DFT results

Task: estimate the rVV10 result for BiGaSb$_2$S$_6$ in R3m, #160.
Answer: volume 24 Å³/atom

Q: What does r2SCAN give for Ga$_3$B$_4$P$_7$ in I-4m2, #119 (at p = 6 GPa)?
A: The volume is 14 Å³/atom.

Q: What does PBEsol give for Nb4CN3 in P2/m?
A: The volume is 11 Å³/atom.

Q: What does HSE06 give for L10 AuCu (-1.6% axial strain in the [001] direction)?
A: The volume is 15 Å³/atom.
When unstrained AuCu (P4/mmm) is measured, the volume is 14.39 Å³/atom (diffraction).